[AM05] ZrSiC2 (Cm) (remark: doubtful: it includes the strain energy of another functional's geometry): energy of formation = -0.01 eV per atom
[DFT (r2SCAN)] ordered TiCl1.5I1.5 (Pm) (remark: doubtful: it includes the strain energy of another functional's geometry): energy of formation = -1.49 eV per atom
[DFT (r2SCAN)] ZrVP (Pnma) (remark: doubtful: it includes the strain energy of another functional's geometry): energy of formation = -1.22 eV per atom
[DFT-PBE] CaCd2As2 (P-3m1) (remark: doubtful: it includes the strain energy of another functional's geometry): energy of formation = -0.58 eV per atom
[MACE-MPA-0+D3(BJ) (machine-learned potential)] ordered CdIn1.5Ga0.5O4 (R-3m): energy of formation = -1.70 eV per atom
[SevenNet-0 (machine-learned potential)] ordered Ge0.5Si0.5O2 (P21/c): energy of formation = -2.13 eV per atom
[PET-OMat-S+D3(BJ) (machine-learned potential)] TlGaSeTe (P3m1), isolated sheet, 1 ML: energy of formation = -0.15 eV per atom
[DFT-PBE] rhombohedral BiFeO3 (R3c) (remark: not the ground state): energy of formation = -1.17 eV per atom
[DFT-PBEsol] O2-lithium cobalt oxide: energy of formation = -1.56 eV per atom [experimental value: LiCoO2 (R-3m): formation enthalpy = -679.6 kJ/mol (powder, 300 K)]
[DFT-PBEsol] Ta2Si3C5 (I-4m2): energy of formation = 0.13 eV per atom
[DFT-PBEsol] Sr3Zn6AsP2Sb3 (P31m): energy of formation = -0.53 eV per atom
[PBE+D3(BJ)] LiOH (lithium hydroxide) (P4/nmm): energy of formation = -1.61 eV per atom [experimental value: formation enthalpy = -479 kJ/mol]
[PET-MAD-S 1.6 (machine-learned potential)] ordered Hf0.75Zr0.25N (Imm2): energy of formation = -1.93 eV per atom
[DFT-PBE] HfTi2N3 (I4/mmm): energy of formation = -1.72 eV per atom
[DFT-PBE] ordered In2S2.5Se0.5 (C2): energy of formation = -0.50 eV per atom
[DFT (LDA)] ordered Sn0.25Si0.25Ge0.5 (R3m) (remark: doubtful: it includes the strain energy of another functional's geometry): energy of formation = 0.08 eV per atom